Simulation summary

| compound | symmetry | system | functional | result | experimental value |
|---|---|---|---|---|---|
| TiMo2N2 | R-3m, No. 166 | - | r²SCAN | volume 11.1 Å³/atom | - |
| CoMn3Te4 | I-42m, No. 121 | - | r2SCAN+rVV10 | density 5.45 g/cm³; energy above competing phases 74 meV/atom; cohesive energy 3.56 eV/atom | - |
| Na3BiS3 | R3c, No. 161 | - | GGA-PBE | magnetic moment 0.00 μB/atom | - |
| CrWCl6 | P-31m, No. 162 | - | r2SCAN+U+rVV10 | formation energy -1.21 eV/atom | - |
| KFePdF6 | F-43m, No. 216 | - | r2SCAN linear response, Monte Carlo | Curie temperature by linear response 566 K | - |
| tetragonal BiOI | P4/nmm | gap: own, wavelength: 450, thickness: 500 | r2SCAN+rVV10 with independent particles and r2SCAN+rVV10's gap | electronic permittivity by independent particles 7.49 | - |
| iron(III) fluoride | Im-3, No. 204 | - | r²SCAN | volume 13.3 Å³/atom | FeF3 (R-3c): volume 12.98 Å³/atom (diffraction) |
| Bi2CoO2F4 | I4/mmm, No. 139 | - | r2SCAN+U+rVV10 | formation energy -2.10 eV/atom | - |
| NaAlS2 | I-42d, No. 122 | - | HSE06 | computed band gap 4.80 eV | - |
| Bi2GeTeO8 | P-1, No. 2 | gap: HSE06, wavelength: 589, thickness: 500 | r2SCAN with independent particles and HSE06's gap, at 589 nm | refractive index at 589 nm, if that lies below the direct gap 2.25; birefringence at 589 nm, if that lies below the direct gap 0.082 | - |
| TiNbBO | Cmcm, No. 63 | - | GGA-PBE | magnetic moment 0.00 μB/atom | - |
| CeGdAu | Pnma, No. 62 | - | r²SCAN | density 9.76 g/cm³; energy above competing phases 39 meV/atom; cohesive energy 4.36 eV/atom; states at Fermi level 0.87 per eV per atom | - |